Task: estimate the r2SCAN+U result for manganese orthogermanate [Imma].
Answer: bulk elastic modulus 158 GPa
In experiments on Mn2GeO4 (olivine, Pnma), the bulk modulus is 123 GPa (powder, 300 K, high-pressure synchrotron x-ray diffraction).

Q: What does r2SCAN+rVV10 give for Ba2(C2O4)2·7H2O [C2/c]?
A: The bulk elastic modulus is 41 GPa.

Q: What does r²SCAN give for Ba3Ga3N5 [C2/c]?
A: The bulk elastic modulus is 85 GPa.

Task: estimate the r²SCAN result for Si4Y3Zn2 [C2/m].
Answer: bulk elastic modulus 97 GPa